Formula	Space group	System	Theory	Remark	Result	expt.
tetragonal Sr2NiMoO6	-	-	r2SCAN meta-GGA	-	lattice constant a 5.539 Å; lattice constant c 7.923 Å; density 5.819 g/cm³; mean distance to the nearest neighbour 2.068 Å; shortest distance from Sr to its first shell of neighbours 2.616 Å; longest distance from Sr to its first shell of neighbours 2.968 Å	a = 5.54, c = 7.89 Å
Ru5Si3	Pbam	-	TPSS	doubtful: the average over energy may be far from the value at the Fermi level itself, and can even change the other way	density of states within about 0.4 eV of the Fermi level 0.700 states/eV per atom	-
Hg4Cr2As3I3	Pm	under biaxial strain of +1.5% in the (100) plane, other dimensions fixed	DFT-LDA	-	net magnetic moment 0.66 μB per atom	-
GeSi2N4	Pm	-2.4% biaxial strain in the (001) plane	DFT (PBEsol)	-	energy relative to the unstrained cell 17.02 meV/atom; mean in-plane stress, positive in tension -10.32 GPa	-
InZnSiN3	Cc	-1.2% biaxial strain in the (001) plane	r2SCAN meta-GGA	-	hole mass (harmonic mean over directions) 0.808 m_e; energy relative to the unstrained cell 4.271 meV/atom; mean in-plane stress, positive in tension -4.716 GPa	-
CrCoNi2B4	Pm	+1.5% biaxial strain in the (001) plane	DFT (PBEsol)	-	volume 8.0 Å³ per atom	-
AlNbO4	P-4m2	on the lattice of ScNbO4	GW (G0W0@PBE)	-	calculated band gap 3.03 eV	-
SnGeSi4N8	Pm	under biaxial strain of +3% in the (001) plane	HSE06@PBE	-	calculated band gap 3.74 eV	-
cubic perovskite YAlO3	Pm-3m	-	DFT (PBEsol)	-	volume 9.9 Å³ per atom	YAlO3 (P63/mmc): volume 12.34 Å³/atom (diffraction)
MgZnTe2	R3m	-	TASK	-	calculated band gap 2.84 eV	-
InLuO3	R32	on the lattice of GaLuO3	r2SCAN meta-GGA	-	mean electron effective mass 0.33 electron masses	-
w-BN	-	+3% strain applied along the [11-20] axis	DFT (PBE)	-	calculated band gap 5.17 eV	unstrained BN (phase not stated): band gap 6.0 eV
CdZnSn2O6	R3	-	SevenNet-0 (machine-learned potential)	-	shear modulus (Hill average) 34.01 GPa; Young's modulus (Hill average) 93.96 GPa; elastic constant C11 239.3 GPa; elastic constant C12 129.5 GPa; elastic constant C13 84.68 GPa; elastic constant C33 158.5 GPa	-
Zr2Nb3C2N3	Cm	-	DFT (PBEsol)	-	formation energy -1.18 eV per atom	-
AuCdSn2	P-6m2	-1.2% strain applied along the [11-20] axis	DFT (PBE)	-	density of states within about 0.2 eV of the Fermi level 0.476 states/eV per atom; energy relative to the unstrained cell 0.441 meV/atom; uniaxial stress, positive in tension -0.368 GPa	-
Pb2CGe	P-4m2	-	PET-OMat-S (machine-learned potential)	-	bulk modulus 53 GPa	-
SnO2	P3221	-	PET-OMAD-S+D3(BJ) (machine-learned potential)	-	lowest optical phonon at the zone centre (negative if imaginary) 107.4 cm⁻¹	-
CsCl-type YZn	-	-	DFT (PBE)	-	formation energy -0.36 eV per atom	formation enthalpy -89.7 kJ/mol (give or take 0.023, extrapolated from higher temperatures, at 298 K, from the vapour pressure of zinc)
L12 MnPd3	-	-	PW91	-	volume 15.1 Å³ per atom	MnPd3 (I4/mmm): volume 14.83 Å³/atom (diffraction)
WC-type WN	-	-	CHGNet 0.3.0 (machine-learned potential)	-	volume 10.4 Å³ per atom	volume 10.23 Å³/atom (diffraction)
SrBr2	P42/mnm	-	HSE06@PBE	-	calculated smallest direct gap 5.557 eV	-
4H-ZnS	-	initialized in the P63mc phase	DFT (PBE)	-	lattice constant a 3.848 Å; lattice constant c 12.60 Å; density 4.006 g/cm³; mean distance to the nearest neighbour 2.358 Å; shortest distance from Zn to another atom 2.357 Å	a = 3.81, c = 12.45 Å (4H); ZnS (phase not stated): density 4.102 g/cm³
Na7AgB4O10	P1	-	MACE-MPA-0 (machine-learned potential)	-	formation energy -2.09 eV per atom	-
Ba3SnTi2O9	Amm2	-	TPSS	doubtful	hole mass (harmonic mean over directions) 1.179 m_e	-
PtWSe4	P2/m	-	rev-vdW-DF2	-	volume 21.6 Å³ per atom	-
Ge2SeTe	R-3m	-	DFT (PBE)	-	volume 25.6 Å³ per atom	-
TiGeSi	F222	under biaxial strain of -0.5% in the (001) plane	DFT (PBE)	-	density of states within about 0.2 eV of the Fermi level 0.370 states/eV per atom; energy relative to the unstrained cell 0.678 meV/atom; mean in-plane stress, positive in tension -1.309 GPa	-
GaBNAs	P-6m2	-	HSE06@PBE	-	calculated smallest direct gap 1.218 eV	-
CuGeAlAs2	Pmmm	-	DFT (PBE)	-	volume 20.4 Å³ per atom	-
LiVF6	P21/c	-	PBE+U	-	formation energy -2.99 eV per atom	-
MgCoO2	P3m1	-	DFT (PBEsol)	-	volume 11.5 Å³ per atom	-
Hf3Fe2Ge3	Cmcm	-	DFT (PBE)	-	volume 16.2 Å³ per atom	-